Computed values

cesium silver copper iodide (Cs2AgCuI4) [P-4m2, #115] / HSE06 hybrid DFT / theoretical band gap: 3.30 eV
CdBaSbH [P-3m1, #164] / G0W0 with spin-orbit coupling / theoretical band gap: 1.26 eV
MgTi2Ir2Sn2 [I-42d] / HSE06 hybrid DFT / theoretical band gap: 1.56 eV
YSeF [P-6m2] / HSE06 hybrid DFT / theoretical band gap: 2.30 eV
NaC4N3 [P-1, #2] / DD-r2SCANH / theoretical band gap: 7.21 eV
Na5InO4 [Pmmn] / HSE06 hybrid DFT / theoretical band gap: 3.31 eV
Li3PdSi2 [I41/amd] / r2SCAN meta-GGA / theoretical band gap: 0.00 eV
KSnSb [P63mc] / HSE06 hybrid DFT / theoretical band gap: 0.78 eV [lab value: optical gap = 0.54 eV (from a Tauc plot for an indirect gap, at an unstated temperature, by diffuse reflectance)]
SO2 [Aea2, #41] / HSE06 hybrid DFT / theoretical band gap: 4.10 eV
lithium manganese antimonide (LiMnSb) [P4/nmm, #129] / HSE06 hybrid DFT / theoretical band gap: 1.25 eV
Ba5Hf3Sb2O15 [C2/m] / r2SCAN meta-GGA / theoretical band gap: 2.64 eV
barium lanthanum indium telluride (BaLaInTe3) [Imm2, #44] / HSE06 hybrid DFT / theoretical band gap: 1.11 eV
Bi3O2S2Cl [I4mm, #107] / r2SCAN+rVV10 / theoretical band gap: 1.06 eV
technetium beryllium aluminum silicide (Tc3BeAlSi4) [Imm2, #44] / r2SCAN meta-GGA / theoretical band gap: 0.41 eV
zinc indium iodide (ZnIn2I4) [P2_1, #4] / HSE06 hybrid DFT / theoretical band gap: 2.79 eV
rubidium lead fluoride (Rb3PbF7) [Cm, #8] / HSE06 hybrid DFT / theoretical band gap: 5.01 eV